DFT results

double perovskite barium nickel tungstate; LDA; lattice constant a 7.917 Å [observed: a = 8.066 Å (diffraction)]